crystal, space group, method, remark, result, experiment
Tb2Ba3P4S16, Pbcn, PBE0, 4f levels left out, calculated band gap Eg 4.2 eV, -
cesium indium telluride (CsInTe2), C2/c, revTPSS, -, atomic volume 44 Å3/atom, "volume = 42.56 Å³/atom (293 K, diffraction)"